Simulation summary

Crystal, Symmetry, System, measured, Method, Remark, Result
As3Ge4Ir(1 1 0) surface, P1, -, -, r2SCAN+rVV10, may be polar, surface energy 1.3 J m⁻²
AsSc4Se3, P-3m1, -, -, r²SCAN, -, total magnetic moment per atom 0.0 Bohr magnetons per atom
AsOSmZn, P4/nmm, -, -, "the study of doping limits (r2SCAN, against HSE06's band edges)", -, n-type Fermi-level pinning position below the conduction band edge 0.76 eV; p-type doping limit relative to the valence band maximum -0.79 eV
Be24C9N4, I4/mmm, -, -, HSE06, -, computed smallest valence-to-conduction band separation at the same k-point 2.41 eV
CsGaSe2, C2/m, -, -, r2SCAN+rVV10, -, total magnetic moment per atom 0.0 Bohr magnetons per atom
HgWSe2, P-6m2, "neutral Se vacancy, Se-rich", -, r2SCAN+rVV10, -, ΔEf 3.1 eV
Ga4O9Sc2(10-10) surface, P6_3/mcm, -, -, r²SCAN, -, surface energy 1.3 J m⁻²
AlCoFeTi, F-43m, -, -, r²SCAN, -, ΔHf -0.5 eV atom⁻¹
GaIr2, Pnma, "neutral missing Ir atom, Ir-rich", -, r²SCAN, -, ΔEf 0.6 eV
Gd5Rh11, F-43m, -, -, r²SCAN, the magnetic order is undecided, maximum atomic magnetic moment μ_max 7.12 Bohr magnetons; μ_0M_s 1.44 T; Fermi-level spin polarization magnitude 13 %; min(E_non-FM) − EFM 4 meV per magnetic atom
C2Gd2O7, P321, -, -, "PBEsol ΔSCF, scaled to measurement", in a strongly distorted host, "estimated E_abs (Ce³⁺, lowest 4f→5d) 3.96 eV"
chalcopyrite BCuSe2, -, -, -, HSE06+D3, -, computed E_gap 2.3 eV
delafossite silver aluminate, R-3m, -, "band gap = 3.2 eV (3-layer polytype, powder, diffuse reflectance)", HSE06, -, computed E_gap 2.8 eV
Al4Au3Pt3Zn2, P-3m1, -, -, revTPSS, -, ΔHf -0.5 eV atom⁻¹
CuNi4O5, C2/m, -, -, r2SCAN+U, -, computed E_gap 1.4 eV
AlCrO8Ta2, Imm2, -, -, HSE06, -, computed smallest valence-to-conduction band separation at the same k-point 4.23 eV; mass per unit volume 7.46 g/cm³; decomposition energy ΔEd (compound minus competing phases) 28 meV atom⁻¹
tetragonal diplatinum silicide(1 0 1) surface, -, -, -, r²SCAN, -, surface energy 1.4 J m⁻²
Zn4In3GaAs4Te4, P1, -, -, r2SCAN+rVV10, -, modulus of rigidity (G) 27 GPa; modulus of elasticity in tension 70 GPa
Mg2Si2TeY2(0001) surface, R-3m, -, -, r2SCAN+rVV10, -, surface energy 0.9 J m⁻²
Hf6Ga3Ge6SiTe2, Imm2, -, -, r2SCAN+rVV10, -, mean atomic volume 19 Å³/atom
Ir4N6Pd15Ti13, Pm-3m, -, -, PBEsol, -, bulk elastic modulus 233 GPa
tungsten disulfide (WS2), R3m, -, volume = 17.74 Å³/atom (diffraction), HSE06+D3, -, mean atomic volume 17 Å³/atom
Li2Al2Te3Se, C2, -, -, HSE06+D3, -, computed E_gap 3.0 eV
Ba4Ge19Zn4(11-20) surface, R3c, -, -, r²SCAN, -, surface energy 0.8 J m⁻²